DFT results

formula	space group	system	functional	remark	result	experimental value
B4 magnesia	-	-	PET-OMat-S (machine-learned potential)	-	GH 46.66 GPa; polycrystalline Young's modulus (Hill) 122.8 GPa; single-crystal elastic constant C11 184.4 GPa; single-crystal elastic constant C12 89.66 GPa; single-crystal elastic constant C13 85.86 GPa; single-crystal elastic constant C33 126.5 GPa	MgO (Fm-3m): shear modulus 128 GPa; MgO (cubic, Fm-3m): Young's modulus 320 GPa
ordered TiS0.5Se1.5	P3m1	-	optB88-vdW	-	GH 17.25 GPa; polycrystalline Young's modulus (Hill) 45.30 GPa; single-crystal elastic constant C11 125.1 GPa; single-crystal elastic constant C12 43.02 GPa; single-crystal elastic constant C13 14.37 GPa; single-crystal elastic constant C33 39.12 GPa	-
HfZrTiN3	P3m1	-	MACE-MPA-0 (machine-learned potential)	-	GH 135.9 GPa; polycrystalline Young's modulus (Hill) 347.2 GPa; single-crystal elastic constant C11 438.2 GPa; single-crystal elastic constant C12 162.2 GPa; single-crystal elastic constant C13 180.5 GPa; single-crystal elastic constant C33 417.5 GPa	-
ordered Mg0.5Zn0.5O	R3m	-	DFT (PBEsol)	-	GH 42.76 GPa; polycrystalline Young's modulus (Hill) 115.8 GPa; single-crystal elastic constant C11 214.1 GPa; single-crystal elastic constant C12 104.4 GPa; single-crystal elastic constant C13 83.95 GPa	-
ordered Na0.25Li1.75O	Cm	-	SevenNet-l3i5+D3(BJ) (machine-learned potential)	-	GH 47.31 GPa; polycrystalline Young's modulus (Hill) 116.0 GPa	-
CdSnH3F3	Pmmm	-	SevenNet-l3i5 (machine-learned potential)	-	GH 10.79 GPa; polycrystalline Young's modulus (Hill) 29.05 GPa	-
Na2MgSiO4	C222_1	-	MACE-MPA-0 (machine-learned potential)	-	GH 32.41 GPa; polycrystalline Young's modulus (Hill) 83.85 GPa; isotropic Poisson ratio (VRH) 0.293; polycrystalline P-wave velocity 6.644 km s⁻¹; shear sound speed (polycrystalline) 3.592 km s⁻¹; ΘD (elastic) 502.3 K	-
ordered Ca0.2Sr0.8	R-3m	-	PET-OMAD-S (machine-learned potential)	-	GH 6.79 GPa; polycrystalline Young's modulus (Hill) 17.27 GPa; single-crystal elastic constant C11 25.73 GPa; single-crystal elastic constant C12 7.46 GPa; single-crystal elastic constant C13 4.35 GPa; single-crystal elastic constant C33 29.27 GPa	-
Ta2CSi	R-3m	-	PET-MAD-S 1.6 (machine-learned potential)	-	GH 81.54 GPa; polycrystalline Young's modulus (Hill) 216.2 GPa; single-crystal elastic constant C11 291.5 GPa; single-crystal elastic constant C12 133.1 GPa; single-crystal elastic constant C13 169.1 GPa; single-crystal elastic constant C33 355.4 GPa	-
Zn5S4Se	R3m	-	Stillinger-Weber (force field)	-	GH 27.09 GPa; polycrystalline Young's modulus (Hill) 73.29 GPa; single-crystal elastic constant C11 117.8 GPa; single-crystal elastic constant C12 63.80 GPa; single-crystal elastic constant C13 63.38 GPa; single-crystal elastic constant C33 130.0 GPa	-
ordered GaP0.5As0.25Sb0.25	Pm	on the lattice of In4P2AsSb	DFT (PBE)	doubtful	GH 25.18 GPa; polycrystalline Young's modulus (Hill) 50.06 GPa; isotropic Poisson ratio (VRH) -0.006; polycrystalline P-wave velocity 3.648 km s⁻¹; shear sound speed (polycrystalline) 2.587 km s⁻¹; ΘD (elastic) 269.7 K	-
BiSbTe3	Cm	-	PET-OMat-S+D3(BJ) (machine-learned potential)	-	GH 16.75 GPa; polycrystalline Young's modulus (Hill) 43.20 GPa; highest Γ-point phonon frequency of the simulation cell 156.2 1/cm; energy per atom referenced to the P21/m atomic arrangement 1.033 meV/atom	-
cesium strontium iodide (CsSrI3)	Pm-3m	-	PET-OMat-S (machine-learned potential)	-	GH 5.20 GPa; polycrystalline Young's modulus (Hill) 13.73 GPa; single-crystal elastic constant C11 29.55 GPa; single-crystal elastic constant C12 4.44 GPa; single-crystal elastic constant C44 2.60 GPa; isotropic Poisson ratio (VRH) 0.321	-
MnTiN2	P6_3/mmc	-	SevenNet-l3i5 (machine-learned potential)	not the ground state	GH 89.43 GPa; polycrystalline Young's modulus (Hill) 240.1 GPa; single-crystal elastic constant C11 429.7 GPa; single-crystal elastic constant C12 206.0 GPa; single-crystal elastic constant C13 168.1 GPa; single-crystal elastic constant C33 357.4 GPa	-
Pd	Fm-3m	-	PET-OMat-S (machine-learned potential)	-	GH 36.21 GPa; polycrystalline Young's modulus (Hill) 101.0 GPa; single-crystal elastic constant C11 178.4 GPa; single-crystal elastic constant C12 149.6 GPa; single-crystal elastic constant C44 65.79 GPa; isotropic Poisson ratio (VRH) 0.394	shear modulus 48 GPa (fcc, 293 K), Young's modulus 124 GPa (fcc), C11 222.13 GPa (single crystal, 293 K, ultrasonic), C12 176.1 GPa (fcc, 0 K), C44 71.2 GPa (fcc, 0 K), Poisson's ratio 0.39 (polycrystal, 295 K)
rutile titania	-	-	DFT (PBE)	-	GH 109.2 GPa; polycrystalline Young's modulus (Hill) 278.9 GPa; single-crystal elastic constant C11 258.7 GPa; single-crystal elastic constant C12 169.7 GPa; single-crystal elastic constant C13 148.7 GPa	shear modulus 111 GPa (rutile), Young's modulus 293 GPa (rutile), C11 270.1 GPa (rutile), C12 173.3 GPa (rutile, single crystal), C13 149.57 GPa (rutile, single crystal, 298 K)